{"compound": "FePd2Ni", "space_group": "P2/m", "system": "at 12 GPa", "method": "PBEsol", "volume [Å³ per atom]": 12.4}
{"compound": "AlB₄NP₄", "space_group": "#160", "system": "at p = 20 GPa", "method": "HSE06", "volume [Å³ per atom]": 10.5}
{"compound": "ScInGe", "space_group": "Cmcm", "method": "SOGGA", "volume [Å³ per atom]": 19.9}
{"compound": "MgSc₂SnN₄", "space_group": "#25", "method": "TM", "volume [Å³ per atom]": 13.4}
{"compound": "LaInZnTeSe₂", "space_group": "#6", "method": "r2SCAN", "volume [Å³ per atom]": 32.4}
{"compound": "Hf₄CdC₃", "space_group": "#194", "method": "PBEsol", "volume [Å³ per atom]": 14.7}
{"compound": "ordered GaTe₀.₅Se₀.₅", "space_group": "#187", "method": "MACE-MPA-0+D3(BJ) (machine-learned potential)", "volume [Å³ per atom]": 27.1}
{"compound": "Zr₂Pt₃", "space_group": "#139", "method": "r2SCAN", "volume [Å³ per atom]": 18.0}
{"compound": "CuRu₄Ni₃", "space_group": "#10", "method": "PBEsol", "volume [Å³ per atom]": 12.2}
{"compound": "monoclinic BaBiO₃", "space_group": "#12", "system": "uniaxial strain ∥ [001]: -3%", "measured": "unstrained BaBiO3 (C2/m): volume 16.51 Å³/atom (diffraction)", "method": "HSE06", "volume [Å³ per atom]": 16.3}
{"compound": "Pd₈In", "space_group": "#139", "method": "PET-OMat-S (machine-learned potential)", "volume [Å³ per atom]": 15.8}
{"compound": "V₂Si", "space_group": "#139", "method": "vdW-DF-C09", "volume [Å³ per atom]": 12.9}
{"compound": "Ca₂CdO₃", "space_group": "#71", "method": "HSE06", "volume [Å³ per atom]": 13.6}
{"compound": "ordered CoGa₀.₂Al₀.₈", "space_group": "#123", "method": "PET-OMat-S (machine-learned potential)", "volume [Å³ per atom]": 11.7}
{"compound": "V₃W₂", "space_group": "#166", "method": "PBEsol", "volume [Å³ per atom]": 14.0}
{"compound": "Ge2SnSiO8", "space_group": "Pmmm", "system": "-1% uniaxial strain along [001]", "method": "MACE-MPA-0 (machine-learned potential)", "volume [Å³ per atom]": 9.9}
{"compound": "CaZn₃In", "space_group": "#107", "system": "(100) biaxial strain, ε = +1%", "method": "MACE-MPA-0 (machine-learned potential)", "volume [Å³ per atom]": 21.6}
{"compound": "Ta₂CdBr₆", "space_group": "#12", "method": "rev-vdW-DF2", "volume [Å³ per atom]": 25.8}
{"compound": "CaTaNO2", "space_group": "P4mm", "method": "r2SCAN", "volume [Å³ per atom]": 13.4}
{"compound": "CdZn₆Se₇", "space_group": "#160", "system": "(0001) biaxial strain, ε = +0.75%", "method": "PBEsol", "volume [Å³ per atom]": 23.3}
{"compound": "ordered Mg₀.₂₅Hg₀.₇₅S₀.₅Se₀.₅", "space_group": "#160", "method": "PBEsol", "volume [Å³ per atom]": 26.5}
{"compound": "Ag₃PO₄", "space_group": "#121", "measured": "Ag3PO4 (P-43n): volume 13.68 Å³/atom (diffraction)", "method": "PBEsol", "volume [Å³ per atom]": 14.0}
{"compound": "Na₂LiCu₃C₆", "space_group": "#155", "method": "PBEsol", "volume [Å³ per atom]": 18.4}
{"compound": "VRuFe₂", "space_group": "#123", "method": "PET-OMat-S (machine-learned potential)", "volume [Å³ per atom]": 12.2}